Simulation summary

crystal, symmetry, case, method, remark, cell volume per atom [Å3/atom], experiment
ZrB12 (zirconium dodecaboride), #225, +1% isotropic strain within the (001) plane, MACE-MPA-0 (machine-learned potential), -, 7.9, "unstrained ZrB12 (Fm-3m): volume = 7.81 Å³/atom (140 K, diffraction)"
Mg3Ag2P2S, P4/mmm, at 12 GPa, DFT-r2SCAN, -, 16.0, -
S (sulphur), #139, -, DFT (LDA), -, 20.0, "S (Fddd): volume = 25.76 Å³/atom (298 K, diffraction)"
Ag2AuCu5, #71, -, DFT-r2SCAN, -, 13.7, -
Ni3In2, P-3m1, -, r2SCAN-L, -, 15.8, -
Hg2Ge2PAs3, #1, -, DFT-r2SCAN, -, 24.7, -
RhPt2Cu4Ni, #139, -1.5% isotropic strain within the (001) plane, HISS+SOC, "doubtful: the cells may be in different spin or electronic states, so their differences needn't come from the stated change", 12.9, -
MgSn3PbSe5, #8, under uniaxial strain of +0.5% in the [001] direction, DFT-HSE06, -, 26.7, -
Sr4Pd2Au, R-3m, R-3m order with 100% unlike pairs, DFT-r2SCAN, -, 30.2, -
NbIr2Al, #225, -, DFT (LDA), -, 14.8, -
Ca2BiNbO6, C2/m, -, OFR2, -, 13.8, -
RuCo4Al5, #65, -, DFT-PBEsol, -, 11.7, -
NbTe4 (niobium tetratelluride), #124, under uniaxial strain of +0.75% in the [001] direction, PET-OMAD-S+D3(BJ) (machine-learned potential), -, 26.8, unstrained NbTe4 (P4/mcc): volume = 27.67 Å³/atom (diffraction)
Ni7Ge4, Imm2, -, DFT-PBEsol, -, 12.0, -
Sr3Mg2As4, #12, -, MACE-MPA-0 (machine-learned potential), -, 26.9, -
Mn2CuGa, #123, -, DFT-r2SCAN, doubtful, 14.0, -
CaHgZnSi2, #119, -, DFT-r2SCAN, -, 19.8, -
RhIn3, P42/mnm, at 6 GPa, DFT-r2SCAN, -, 21.0, -
Be4FeGe, #216, -, optPBE-vdW, -, 9.1, -
Pb3SnZn2Te6, #156, -, AM05, -, 29.8, -
Xe, P63/mmc, at 8 GPa, r2SCAN+D3(BJ), -, 37.0, -
Pt4CoAl5, #123, -, DFT-PBEsol, -, 13.7, -
HfZrTi2O8, #89, -, DFT-PBEsol, -, 10.3, -
WMo2Al8, #12, -, DFT-r2SCAN, -, 14.9, -